Computed values

[PET-OMat-S (machine-learned potential)] hafnon (hafnium silicate), neutral silicon on the hafnium site (Si_{Hf}), supercell size: 36 atoms, reference: pure elements: defect formation energy = 6.97 eV
[DFT (PBEsol)] BAlN2 [P-4m2, #115], -1% biaxial strain in the (001) plane, indexed on the ordered cell: a-axis lattice constant = 2.769 Å, c = 4.152 Å
[PBE+D3(BJ)] Sb2S3 [C2/m], sheet, 2 layers: ionization potential = 5.85 eV
[HSE03] CuPt-type In0.5Al0.5P (11-20), d_slab = 8.0 Å: electron affinity = 3.93 eV
[SevenNet-0 (machine-learned potential)] Ba2ZrSnO6 [P4/mmm, #123], neutral hydrogen interstitial defect (H_{i}), supercell size: 30 atoms, reference: pure elements: defect formation energy = 0.84 eV
[DFT (PBEsol)] Hf2Zr3S10, As substituting for S (site 1 of 5) in a sheet, 5% As (remark: doubtful): total spin magnetic moment of the cell = 0.330 μ_B, largest single-site spin moment (m_max) = 0.049 μ_B
[DFT-LDA] alpha-SnO [P4/nmm], N substituting for O, under +1.2% of biaxial strain in the (001) plane, 25% N: electronic DOS in a window of about ±0.4 eV centered on the Fermi energy = 0.221 states/eV per atom
[r2SCAN meta-GGA] rutile VO2 [P42/mnm], F substituting for O, 6.25% F: electronic DOS in a window of about ±0.4 eV centered on the Fermi energy = 0.361 states/eV per atom, spin polarization near EF = 99.49 %, total spin magnetic moment of the cell = 9 μ_B, largest single-site spin moment (m_max) = 1.060 μ_B
[r2SCAN meta-GGA] MnZnS2 [P4/mmm, #123]: mean atomic volume = 16.9 A^3/atom
[SevenNet-l3i5 (machine-learned potential)] InAl2N3 [P3m1, #156], neutral vacant indium site (Va_{In}) (site 1 of 2), supercell size: 36 atoms, reference: pure elements: defect formation energy = 5.49 eV
[optB88-vdW] NaLiSi4N6 [Cm]: mean atomic volume = 10.5 A^3/atom
[DFT-LDA] MoGeSi [I4mm, #107], tungsten incorporated on the molybdenum sublattice (W_{Mo}), 20% W-doped: electronic DOS in a window of about ±0.4 eV centered on the Fermi energy = 0.201 states/eV per atom
[DFT (PBEsol)] wurtzite silicon carbide, chlorine incorporated on the carbon sublattice (Cl_{C}), on 1 of 18 sublattice sites: ΔE_sub = 6.04 eV
[DFT (PBEsol)] IrCoAl2, (110)-oriented slab, ~8 Å thick, outermost Al replaced by Pt: ⟨dNN⟩ = 2.495 Å, distance between the outermost atomic planes = 6.671 Å, shortest interatomic distance between a substituted site and the remainder of the film = 2.522 Å
[GLLB-SC] ordered GeS0.5Te0.25Se0.25 [Cm, #8]: theoretical energy gap = 1.31 eV
[r²SCAN+rVV10] antifluorite Rb2Se [Fm-3m], (111) surface, 18.4 Å film (remark: doubtful: it includes the strain energy of another functional's geometry): surface energy per unit area = 0.21 J/m²
[LDA (VWN)] Sb2SeTe2 [R3m, #160], free-standing 2D crystal, 1 ML: theoretical minimum vertical band gap = 0.857 eV [measured: bulk Sb2SeTe2 (alloy, R-3m): band gap = 0.24 eV (300 K, infrared transmission)]
[DFT (PBE)] AlIn3N4 [P-43m]: VRH shear modulus G = 64.59 GPa, Young's modulus (Voigt–Reuss–Hill average) = 167.6 GPa, largest normal-mode wavenumber at the simulation cell's Brillouin-zone center = 614.7 cm-1, mixing enthalpy with respect to F-43m InN and F-43m AlN = 39.23 meV per atom, isotropic Poisson ratio (VRH) = 0.297, Vickers hardness HV from an empirical formula = 9.753 GPa
[DFT (PBE)] GaAlN2 [Cm], (010) surface, 7.9 Å film: surface energy per unit area = 1.93 J/m²
[DFT-LDA] NiAs-type chromium antimonide (remark: doubtful): net magnetic moment μ = 1.14 μ_B/atom
[PET-OMat-S (machine-learned potential)] ordered Hf0.25Ti0.75N [P4/mmm, #123], neutral vacant nitrogen site (Va_{N}) (next to 1 Hf and 5 Ti), supercell size: 32 atoms, reference: pure elements: defect formation energy = 2.88 eV
[vdW-DF-C09] rubidium auride [Pm-3m, #221]: theoretical energy gap = 0.00 eV
[DFT (PBEsol)] RuNi2Si6 [P-3m1]: a-axis lattice constant = 3.853 Å, c = 9.522 Å, ρ = 5.250 g/cm3, ⟨dNN⟩ = 2.346 Å, min. internuclear distance = 2.314 Å
[r²SCAN+rVV10] ordered WSe1.5Te0.5 [P3m1, #156], phosphorus incorporated on the tellurium sublattice (P_{Te}), 25% P-doped (remark: doubtful: the moment doesn't fit the electron count, so bands are partly filled on this k-mesh): theoretical largest energy gap near the Fermi level = 0.671 eV, theoretical highest occupied to lowest unoccupied eigenvalue gap = 0.000 eV